We ran r²SCAN+U on MnMg3O4 [Cmmm] and found that its site magnetic moment (max.) is 4.22 μB, its μ_0M is 0.00 T and its E(lowest non-FM order) − E(FM) is -27 meV per magnetic atom.
When V3K2O8 fresnoite is calculated with r²SCAN+U (remark: the magnetic order is undecided), the site magnetic moment (max.) is 0.66 μB, the μ_0M is 0.06 T and the E(lowest non-FM order) − E(FM) is 0.0 meV per magnetic atom. Experiment gives it an ordered moment of 0.72 μB (single crystal, for V, 1.6 K, single-crystal neutron diffraction).
When CoZn4O5 [P3m1] is calculated with r²SCAN+U, the site magnetic moment (max.) is 2.46 μB, the μ_0M is 0.00 T and the E(lowest non-FM order) − E(FM) is -46 meV per magnetic atom.
When vanadium monoxide [Pmmn] is calculated with HSE, the site magnetic moment (max.) is 2.16 μB, the μ_0M is 0.00 T and the E(lowest non-FM order) − E(FM) is -358 meV per magnetic atom.
When MgY2O [R-3m] is calculated with r²SCAN, the site magnetic moment (max.) is 0.12 μB, the μ_0M is 0.00 T and the magnitude of the spin polarization at the Fermi level is 0.00 %.
We ran r²SCAN+rVV10 on CoTmCl [P-3m1] (remark: 4f moments left out; the magnetic order is undecided) and found that its site magnetic moment (max.) is 1.52 μB, its μ_0M is 0.20 T, its magnitude of the spin polarization at the Fermi level is 8 % and its E(lowest non-FM order) − E(FM) is 0.0 meV per magnetic atom.
We ran r²SCAN+U on SrCu2O3 [Cmmm] and found that its site magnetic moment (max.) is 0.59 μB, its μ_0M is 0.00 T and its E(lowest non-FM order) − E(FM) is -167 meV per magnetic atom.
We ran r²SCAN on GaMn5 [Cmmm] and found that its site magnetic moment (max.) is 3.83 μB, its μ_0M is 0.00 T and its magnitude of the spin polarization at the Fermi level is 0.00 %.
When MnHfSb2 [P-3m1] is calculated with GGA-PBEsol, the site magnetic moment (max.) is 3.07 μB, the μ_0M is 0.44 T, the magnitude of the spin polarization at the Fermi level is 2 % and the E(lowest non-FM order) − E(FM) is 9 meV per magnetic atom.
We ran r²SCAN+U on V5Li3O10 [P1] (remark: the magnetic order is undecided) and found that its site magnetic moment (max.) is 1.46 μB, its μ_0M is 0.00 T and its E(lowest non-FM order) − E(FM) is 0.0 meV per magnetic atom.
When Mn3Ga2Al2 [C2/m] is calculated with r²SCAN, the site magnetic moment (max.) is 3.25 μB, the μ_0M is 0.00 T, the magnitude of the spin polarization at the Fermi level is 0.00 % and the E(lowest non-FM order) − E(FM) is -84 meV per magnetic atom.
When MnZn4Te4Se [I-4] is calculated with r²SCAN+rVV10, the site magnetic moment (max.) is 4.34 μB, the μ_0M is 0.00 T and the E(lowest non-FM order) − E(FM) is -5 meV per magnetic atom.
When SnAg2F7 [C2/c] is calculated with r²SCAN+rVV10 (remark: the magnetic order is undecided), the site magnetic moment (max.) is 0.33 μB, the μ_0M is 0.09 T and the E(lowest non-FM order) − E(FM) is 0.0 meV per magnetic atom.
We ran r²SCAN+U on orthorhombic VGdO3 and found that its site magnetic moment (max.) is 6.84 μB, its μ_0M is 1.01 T and its E(lowest non-FM order) − E(FM) is -17 meV per magnetic atom.
When AuBe5-type Ni5Hf is calculated with r²SCAN, the site magnetic moment (max.) is 0.66 μB, the μ_0M is 0.24 T, the magnitude of the spin polarization at the Fermi level is 59 % and the E(lowest non-FM order) − E(FM) is 57.1 meV per magnetic atom.
We ran HSE on NaFeTi3O8 [Cm] and found that its site magnetic moment (max.) is 3.92 μB, its μ_0M is 0.00 T and its E(lowest non-FM order) − E(FM) is -89 meV per magnetic atom.
When zinc-blende manganese(II) sulfide is calculated with r²SCAN+rVV10, the site magnetic moment (max.) is 4.09 μB, the μ_0M is 0.00 T and the E(lowest non-FM order) − E(FM) is -210 meV per magnetic atom. In the lab, it shows an ordered moment of 5 μB (β, zinc blende, for Mn).
We ran r²SCAN on GdNi2Ga [Pmma] (remark: the magnetic order is undecided) and found that its site magnetic moment (max.) is 7.04 μB, its μ_0M is 0.00 T, its magnitude of the spin polarization at the Fermi level is 0.00 % and its E(lowest non-FM order) − E(FM) is -1 meV per magnetic atom.
We ran r²SCAN on wurtz-stannite MnCu2SiSe4 and found that its site magnetic moment (max.) is 4.27 μB, its μ_0M is 0.00 T and its E(lowest non-FM order) − E(FM) is -6 meV per magnetic atom.
We ran r²SCAN on Ti2ZrGe [Cmcm] and found that its site magnetic moment (max.) is 0.62 μB, its μ_0M is 0.00 T, its magnitude of the spin polarization at the Fermi level is 0.00 % and its E(lowest non-FM order) − E(FM) is -13 meV per magnetic atom.
We ran r²SCAN+U+rVV10 on FeCu5O8 [F-43m] and found that its site magnetic moment (max.) is 3.71 μB, its μ_0M is 0.25 T and its E(lowest non-FM order) − E(FM) is -89 meV per magnetic atom.
We ran r²SCAN on discandium carbide [P-3m1] and found that its site magnetic moment (max.) is 0.10 μB, its μ_0M is 0.00 T, its magnitude of the spin polarization at the Fermi level is 0.00 % and its E(lowest non-FM order) − E(FM) is -26 meV per magnetic atom.
We ran r²SCAN on MnCo3Ga4 [P4/mmm] and found that its site magnetic moment (max.) is 3.20 μB, its μ_0M is 0.25 T, its magnitude of the spin polarization at the Fermi level is 17 % and its E(lowest non-FM order) − E(FM) is 36 meV per magnetic atom.
We ran r²SCAN+U on PbMnO4B [Pnma] and found that its site magnetic moment (max.) is 3.33 μB, its μ_0M is 0.53 T and its E(lowest non-FM order) − E(FM) is 4 meV per magnetic atom.
When Al2Co3Fe [P4/mmm] is calculated with r²SCAN, the site magnetic moment (max.) is 3.03 μB, the μ_0M is 0.89 T, the magnitude of the spin polarization at the Fermi level is 40 % and the E(lowest non-FM order) − E(FM) is 21 meV per magnetic atom.
When Pd3Mn2 [I4/mmm] is calculated with r²SCAN, the site magnetic moment (max.) is 4.08 μB, the μ_0M is 0.00 T, the magnitude of the spin polarization at the Fermi level is 0.00 % and the E(lowest non-FM order) − E(FM) is -151 meV per magnetic atom. Experiment gives Mn0.80Pd1.20 (alloy, CuAuI type, P4/mmm) an ordered moment of 4.2 μB (for Mn, 298 K, neutron diffraction).
We ran r²SCAN+U on CuV5O12 [C2] and found that its site magnetic moment (max.) is 1.43 μB, its μ_0M is 0.10 T and its E(lowest non-FM order) − E(FM) is 2 meV per magnetic atom.
We ran r²SCAN+U+rVV10 on MoYO3 [Pnma] and found that its site magnetic moment (max.) is 1.66 μB, its μ_0M is 0.00 T and its E(lowest non-FM order) − E(FM) is -64 meV per magnetic atom.
We ran r²SCAN on MnPdGe [P-62m] and found that its site magnetic moment (max.) is 3.90 μB, its μ_0M is 0.92 T, its magnitude of the spin polarization at the Fermi level is 1 % and its E(lowest non-FM order) − E(FM) is 9.1 meV per magnetic atom. When it is measured, the saturation moment per atom is 1.167 μB (powder, 6 K, saturation magnetization).
We ran r²SCAN+U on cobalt pyrophosphate [P2_1/c] and found that its site magnetic moment (max.) is 2.62 μB, its μ_0M is 0.00 T and its E(lowest non-FM order) − E(FM) is -3 meV per magnetic atom.
We ran r²SCAN on Ta3NiS6 [P6_322] and found that its site magnetic moment (max.) is 1.19 μB, its μ_0M is 0.00 T, its magnitude of the spin polarization at the Fermi level is 0.00 % and its E(lowest non-FM order) − E(FM) is -14 meV per magnetic atom.
When CuMnO2 [C2/m] is calculated with r²SCAN+U+rVV10, the site magnetic moment (max.) is 3.34 μB, the μ_0M is 0.00 T and the E(lowest non-FM order) − E(FM) is -32.4 meV per magnetic atom. As measured, it has an ordered moment of 3.03 μB (for Mn, 4 K, neutron powder diffraction).